Calculated properties

Within anisotropic Eliashberg theory in PBEsol, Heusler LuPd2In is found to have a Tc (aniso. Eliashberg) of 0.4 K.
tetragonal RaAuH2 (space group I4/mcm, no. 140) was studied in anisotropic Eliashberg theory in PBEsol, where its Tc (aniso. Eliashberg) equals 4.2 K.
Within anisotropic Eliashberg theory in PBEsol, LuNb3H8 (space group Pm-3m) is found to have a Tc (aniso. Eliashberg) of 0.6 K.
Mo4SiP (space group P4/mcc) was studied in anisotropic Eliashberg theory in PBEsol, where its Tc (aniso. Eliashberg) equals 4.1 K.
Mo2C (space group P-31m) was studied in anisotropic Eliashberg theory in PBEsol, where its Tc (aniso. Eliashberg) equals 10.9 K. In the lab, Mo2C (Pbcn) shows a superconducting temperature of 3.2 K (by magnetisation measurements, on a powder).
B2 LuHg was studied in anisotropic Eliashberg theory in PBEsol, where its Tc (aniso. Eliashberg) equals 0.2 K.
Within anisotropic Eliashberg theory in PBEsol, tetragonal ZrCuSiAs (space group P4/nmm, no. 129) is found to have a Tc (aniso. Eliashberg) of 0.0 K.
hexagonal LuAgPb (space group P63mc, no. 186) was studied in anisotropic Eliashberg theory in PBEsol, where its Tc (aniso. Eliashberg) equals 0.0 K.